[MACE-MPA-0 (machine-learned potential)] C₄HfSiTa₆ in P6̄m2: enthalpy of formation = -0.52 eV atom⁻¹
[DFT (PBE)] La₂P₂TeZn in P6̄m2, (0001) in-plane biaxial strain of -0.75%: cell volume per atom = 33.4 A^3/atom
[DFT (PBE)] MnNi₃ in P4/mmm, +1.6% strain applied along the [001] axis: largest local magnetic moment (spin contribution) = 2.925 Bohr magnetons, strain energy per atom = 1.256 meV per atom, longitudinal stress in uniaxial tension (+) or compression (−) = 2.334 GPa; vs measured: unstrained MnNi3 (Cu3Au type, ordered, Pm-3m): ordered moment 3.18 μB (for Mn, 298 K, neutron diffraction)
[EAM (force field)] Al₃Co₄Fe in P4/mmm, 33% unlike-species pairs, P4/mmm ordering: energy relative to the Im3̄m ordering = -9.839 meV per atom
[PET-MAD-S 1.6 (machine-learned potential)] In2AlSb3 in P3m1, on the lattice of Ga2AlSb3 (remark: without LO-TO splitting): maximum zone-center phonon frequency (no LO-TO splitting) = 357 cm⁻¹
[DFT (r2SCAN)] silver in R3̄m, +1.5% strain applied along the [11̄00] axis: cell length c = 21.50 Å, density = 10.29 g cm⁻³, nearest-neighbor distance averaged over all atoms = 2.870 Å, shortest Ag–neighbor distance in the first coordination shell = 2.870 Å, longest center-to-vertex distance in the Ag coordination polyhedron = 2.922 Å, mean ε_trans = -0.516 %; vs measured: unstrained Ag (Fm-3m): density 10.49 g/cm³ (at STP)
[DFT (PBE)] zinc blende cadmium sulfide, (110) in-plane biaxial strain of +0.75%: electron effective mass = 0.12 m₀; vs measured: unstrained CdS (P63mc): electron mass 0.2 m_e (300 K)
[DFT (LDA)] boron nitride in Fmm2: computed E_g^dir = 4.412 eV; vs measured: BN (hexagonal (layered), P63/mmc): smallest direct gap 6.42 eV (film, 300 K, photocurrent excitation spectroscopy)
[DFT (PBEsol)] ordered Mg₀.₇₅Zn₀.₂₅Se in P6̄m2: elastic stiffness constant C13 = 32.84 GPa, elastic stiffness constant C33 = 84.15 GPa, elastic stiffness constant C44 = 25.95 GPa
[DFT (LDA)] AlO₄RbSi in P6₃ (remark: doubtful: it includes the strain energy of another functional's geometry): enthalpy of formation = -3.08 eV atom⁻¹
[DFT (r2SCAN)] Ba₂HfO₆Pb in P4/mmm: density = 8.335 g cm⁻³, nearest-neighbor distance averaged over all atoms = 2.260 Å, cell parameter a = 5.968 Å, cell length c = 4.231 Å, Hf-site bond length averaged over the 6 nearest neighbours = 2.077 Å
[DFT (r2SCAN)] NbO₆RuSr₂ in I4/m: cell volume per atom = 12.6 A^3/atom